Computed values

compound	space group	functional	formation energy [eV per atom]	measured
SnMn3	P6_3/mmc, No. 194	rVV10	0.14	-
spinel Sc2ZnS4	-	revTPSS	-1.65	-
scheelite-type HfGeO4	-	optB88-vdW	-2.82	-
CoSc2	I4/mcm, No. 140	revPBE+D3	-0.26	formation enthalpy = -80.09 kJ/mol (powder, direct synthesis calorimetry)
KLuW2O8	C2/c	BEEF-vdW	-2.56	-
Fe3P	I-4	OFR2	-0.29	formation enthalpy = -39 kcal/mol, or -0.423 eV/atom (298 K)
Ga2Ru	Fddd, No. 70	PET-OMat (a learned potential that was trained on PBE), at its own relaxed structure and not DFT's	-0.35	formation enthalpy = -123 kJ/mol (powder, high-temperature direct synthesis calorimetry)
rock-salt TiC	Fm-3m	r2SCAN-L	-0.95	formation enthalpy = -184.5 kJ/mol (298 K)